Computed values

rSCAN gives niobium incorporated on the germanium sublattice in Ni2GeO4 (nickel orthogermanate) (space group Fd-3m) (1 out of 4) a calculated widest gap near the Fermi level of 1.949 eV and a calculated gap between filled and empty levels of 0.000 eV.
N12-SX predicts that a sheet of TiSn2S6 has an electron affinity of 5.90 eV.
r2SCAN+D3(BJ) predicts that tin incorporated on the selenium sublattice in 2H-tantalum(IV) selenide (space group P63/mmc) (1 out of 16) (remark: doubtful: the cells may differ in a second way, such as a distortion that only some of them made, so their differences needn't come from the stated change) has a density of states within about 0.4 eV of the Fermi level of 0.534 states/eV per atom.
r2SCAN predicts that a (101) film of BaPt4Al4 (film thickness ~8 Å, plane indexed on the ordered lattice, Ga replacing the outermost Al atoms) has a calculated band gap of 0.00 eV.
r2SCAN+D3(BJ)-ATM predicts that the (110) surface of Lu2Zr2O7 (space group C2/m) (10.9 Å film) has a surface energy of 1.41 J/m2.
HSE03 gives a (100)-oriented surface of ZrNi5B2 (space group Immm) (slab thickness = 8.4 Å) a work function of 4.37 eV.
PBEsol gives UNi4Pt (space group R3m) (remark: doubtful) a density of states within about 0.4 eV of the Fermi level of 1.185 states/eV per atom.
LDA gives WC-type tantalum(III) nitride a density of states within about 0.4 eV of the Fermi level of 0.071 states/eV per atom.
PBEsol predicts that the (100) surface of Zr2AuAg (space group I4/mmm) (4.2 Å film) has a surface energy of 1.59 J/m2.
DD-r2SCANH gives a neutral vacant magnesium site (next to 4 S) in Mg3Cd3S5Te (space group Cm) (cell size N_atoms = 36) a calculated widest gap near the Fermi level of 1.953 eV and a largest spin moment on one atom of 0.507 μB.
r2SCAN+SOC gives a (110)-oriented surface of B2 ScPt (slab thickness = 9.2 Å) (remark: doubtful: it includes the strain energy of another functional's geometry) a surface energy of 1.21 J/m2.
MACE-MPA-0 (machine-learned potential) predicts that Li8O2BrCl3 (space group Amm2) has a highest zone-centre vibration of the computed cell of 599.2 cm⁻¹ and an energy of mixing from Li4OBr2 and Li4OCl2 in the I4/mmm structure of 2.316 meV/atom.
SCAN+rVV10 predicts that a neutral mercury-on-tellurium antisite (site 3 of 3) in Hg7STe6 (space group I-4m2) (28-atom supercell, elemental reference states) (remark: doubtful: it includes the strain energy of another functional's geometry) has a formation energy of 1.56 eV.
PBEsol+D3(BJ) gives Ca3PClBr2 (space group P4/mmm) an elastic constant C44 of 19.08 GPa, a Poisson's ratio (Hill average) of 0.231, a longitudinal speed of sound in a polycrystal of 5.138 km/s, a transverse speed of sound in a polycrystal of 3.039 km/s and an elastic Debye temperature of 337.1 K.
SevenNet-0 (machine-learned potential) predicts that tantalum incorporated on the titanium sublattice in TiNbCo4Al2 (space group P-4m2) (1 out of 4) has a substitution energy of 0.67 eV.
r2SCAN predicts that MgPd2Ga (space group Fm-3m) has a density of states within about 0.4 eV of the Fermi level of 0.379 states/eV per atom.
r2SCAN+SOC gives a neutral Ta-on-W antisite in Ta2WRu9 (space group P4/mmm) (48-atom cell) a density of states within about 0.4 eV of the Fermi level of 1.020 states/eV per atom.
WC gives chalcopyrite cadmium germanium diarsenide (space group I-42d) a calculated band gap of 0.00 eV. When it is measured, the band gap is 0.57 eV.
r2SCAN gives the (11-20) surface of Ba2AuCuAs2 (space group P-6m2) (6.6 Å film) a surface energy of 0.73 J/m2.
HSE06 gives TiTaWRu (space group P4mm) a density of states within about 0.2 eV of the Fermi level of 0.426 states/eV per atom and a mean Fermi velocity of 5.844 10⁵ m/s.
BEEF-vdW gives MgAg8Sn2 (space group C2/m) (remark: doubtful: it includes the strain energy of another functional's geometry) a formation energy of -0.02 eV/atom.
PET-OMAD-S (machine-learned potential) gives Na4CdHgSn2Se8 (space group P-42m) a transverse speed of sound in a polycrystal of 1.426 km/s and an elastic Debye temperature of 163.8 K.
r2SCAN predicts that a (11-20)-oriented surface of Ti2TaMo3 (space group P3m1) (slab thickness = 9.1 Å) has a surface energy of 2.50 J/m2.
r2SCAN predicts that a (10-10)-oriented surface of UOs2 (space group P63/mmc) (slab thickness = 9.3 Å) has a work function of 3.95 eV.
r2SCAN gives a (100)-oriented surface of Si4C3Ge (space group Pmn21) (slab thickness = 8.0 Å) a surface energy of 1.48 J/m2.
PBEsol predicts that a neutral Zn vacancy in Y2CuZnAs2O2 (space group P-4m2) (32-atom cell, from the pure elements) has a formation energy of 1.70 eV.
SevenNet-0 (machine-learned potential) gives Mg2Au3Bi (space group P4/mmm) a volume of 20.4 Å³/atom.
LDA predicts that a (010)-oriented surface of TeO2 (tellurium(IV) oxide) (space group Ima2) (slab thickness = 13.1 Å) has an electron affinity of 4.49 eV.
HSE06 predicts that a neutral mercury interstitial in CdHgZn3Te5 (space group Cm) (cell size N_atoms = 30) has a calculated widest gap near the Fermi level of 0.741 eV and a calculated gap between filled and empty levels of 0.741 eV.
HSE06 predicts that Cu2GeSe3 (copper germanium selenide) (space group Cmc21) has an onset of strong absorption (10 per μm) of 1.516 eV, a reflectance at 589 nm of 31.13 %, a refractive index at 589 nm of 3.144, an extinction coefficient at 589 nm of 1.042, a refractive index at 193 nm of 2.225 and an extinction coefficient at 193 nm of 1.379.
r2SCAN predicts that a sheet of WReSeS3 has a density of states within about 0.4 eV of the Fermi level of 0.398 states/eV per atom.
mBEEF predicts that HfNb5B4 (space group P4/m) has a volume of 12.7 Å³/atom.